| compound | space group | case | method | remark | result | experiment |
|---|---|---|---|---|---|---|
| tetragonal Cs2NaAgF6 | No. 139 | - | PET-MAD-S 1.6 (machine-learned potential) | doubtful: the cell and its end members may not have kept one structure | energy of mixing ΔE_mix (reference states: CsAgF3 and CsNaF3, both in space group I4/mcm) -144.7 meV/atom | - |
| Mn3FeRu2As3 | Amm2 | - | SevenNet-l3i5 (machine-learned potential) | - | bulk modulus B 175 GPa | - |
| wurtzite BP | - | Te dopant on a P site, 1 of 18 replaced | SevenNet-l3i5 (machine-learned potential) | - | energy of substitution 2.11 eV | - |
| (111) face-centered cubic Co surface | - | 12.2 Å thick layer | PBEsol | - | theoretical Eg 0.00 eV | bulk Co (A1, Fm-3m): band gap = 0 eV (metallic, no gap) |
| rhombohedral ordered Ga0.5Al0.5N | No. 160 | Zn dopant on a Ga site, 1 of 7 replaced | PBEsol+D3(BJ) | doubtful | total magnetic moment per cell 0.000 μ_B; highest spin moment of any atom 0.000 μ_B | - |
| (101) tetragonal Zr2Fe surface | No. 140 | 10.4 Å thick layer | r²SCAN+rVV10 | - | vacuum work function 3.88 eV | - |
| tetragonal TaTiCN | No. 123 | neutral Ta vacancy, periodic cell with 32 atoms | r2SCAN | - | average outward relaxation of the first-neighbor shell around the defect 0.019 angstrom; maximum host-atom displacement 0.130 angstrom | - |
| SnS | Pnma | (010) surface, 4.0 Å film | PBEsol | - | electron affinity 3.97 eV | SnS (Pnma): electron affinity = 3.65 eV (single crystal, 300 K, XPS and IPES) |
| (10-11) trigonal TiO2 surface | No. 154 | 7.8 Å thick layer | PBE | doubtful: it includes the strain energy of another functional's geometry | γ_surf 0.32 J m⁻² | TiO2 (rutile, P42/mnm): mean surface energy = 2.2 J/m² (calorimetry) |
| orthorhombic PbO | No. 31 | 2D slab, number of layers: 3 | rev-vdW-DF2 | - | cleaving energy 0.28 J m⁻² | - |
| ZrPdSn | F-43m | neutral O interstitial, 24-atom cell | HSE06 | - | theoretical largest energy gap near the Fermi level 0.434 eV; theoretical occupied-unoccupied gap 0.434 eV | - |
| monoclinic ordered InP0.6As0.4 | No. 8 | - | r2SCAN | - | theoretical lowest direct bandgap 0.429 eV | InP0.6As0.4 (alloy, F-43m): band gap = 0.93 eV (film, 4 K, photoluminescence) |